DFT results

Formula  Symmetry  Case  Functional  Remark  Result  measured
CuPtF₆  #148  uniaxially strained by -2% along [0001]  r²SCAN  without LO-TO splitting  top optical phonon 575 cm-1  -
magnesium tantalate  #12  -  HSE  -  calculated band gap 6.16 eV  MgTa2O6 (P42/mnm): band gap 4.28 eV (absorption edge in optical transmission)
LiHgBiF₆  #143  uniaxially strained by +1% along [0001]  r²SCAN  doubtful: two programs disagree under PBEsol  static permittivity 41.7  -
Rb3Cr3Te5S  Cm  -  PBEsol+DMFT  -  largest lasting moment of a d shell in the paramagnet 3.410 μB; largest instantaneous moment of a d shell 3.600 μB  -